Computed values

We ran PBEsol on rhombohedral PbAg₄P₁₀ (R3m, no. 160) and found that its mean atomic volume is 20.5 A^3/atom.

When hexagonal WAsBr (P-6m2, no. 187) (at 4 gigapascals) is calculated with rev-vdW-DF2, the volumetric strain is -5.775 %.

When a free-standing 2D crystal of CdMgCl₄ is calculated with GLLB-SC, the computed energy gap is 7.19 eV.

When a free-standing 2D crystal of molybdenum disulphide (εxx = +3%, other strain components zero, x ∥ shortest lattice vector) is calculated with HSE06, the computed Eg^dir is 1.968 eV.

We ran PBE+D3(BJ) on hexagonal VSSe (P-6m2, no. 187) and found that its computed energy gap is 0.00 eV.

When trigonal GaAuO₂ (P3m1, no. 156) (same cell size and shape as AgGaO₂) is calculated with r2SCAN (remark: doubtful), the DOS within ~0.2 eV of EF is 0.242 states/eV per atom.

When MnFeCo3Pd3 (P4mm) (-0.8% biaxial strain in the (001) plane) is calculated with MACE-MPA-0 (machine-learned potential), the total energy per atom referenced to zero strain is 0.790 meV atom⁻¹ and the mean in-plane stress (negative in compression) is -1.217 GPa.

We ran MACE-MPA-0 (machine-learned potential) on TaWCSi (C2/m) (+2.4% biaxial strain in the (001) plane, other dimensions held) and found that its total energy per atom referenced to zero strain is 25.22 meV atom⁻¹ and its mean in-plane stress (negative in compression) is 12.09 GPa.

When rhombohedral AlInO₃ (R32, no. 155) (-1.5% biaxial strain parallel to (0001)) is calculated with PBEsol, the lattice strain Δd/d0 of the (0001) planes is 1.289 %.

When Pb2STe (Pmm2) (+3% biaxial strain in the (100) plane) is calculated with MACE-MPA-0 (machine-learned potential), the total energy per atom referenced to zero strain is 9.145 meV atom⁻¹ and the mean in-plane stress (negative in compression) is 1.422 GPa.

We ran LDA on Sr2NiMoO6 (Fm-3m) (+2% biaxial strain in the (001) plane) and found that its magnetization M is 0.20 Bohr magnetons per atom.

We ran r2SCAN on trigonal Mo₃NbC₂N₂ (P3m1, no. 156) (+2.4% biaxial strain parallel to (0001)) and found that its cell length a is 2.974 Å, its lattice constant c is 11.30 Å, its mass density is 8.304 g/cc, its avg. NN distance rNN is 2.193 Å, its smallest first-neighbour distance of molybdenum is 2.164 Å and its first-shell Mo bond distance (max.) is 2.273 Å.

We ran PET-MAD-S 1.6 (machine-learned potential) on rhombohedral In₂ZnSiO₆ (R-3, no. 148) (+3% biaxial strain parallel to (0001)) and found that its total energy per atom referenced to zero strain is 24.99 meV atom⁻¹ and its mean in-plane stress (negative in compression) is 12.23 GPa.

When trigonal PbSi₃C₂Ge₂ (P3m1, no. 156) is calculated with GFN1-xTB (tight binding), the mean atomic volume is 18.1 A^3/atom.

We ran r2SCAN on orthorhombic Al₂WTi (Pmmm, no. 47) and found that its DOS within ~0.2 eV of EF is 0.462 states/eV per atom and its Fermi-surface average of vF is 4.571 10⁵ m/s.

We ran PET-MAD-S 1.6+D3(BJ) (machine-learned potential) on tetragonal potassium tetrafluoroaluminate (I-4m2, no. 119) and found that its mean atomic volume is 15.0 A^3/atom. As measured, KAlF4 (P4/mbm) has a volume of 13.05 Å³/atom (diffraction).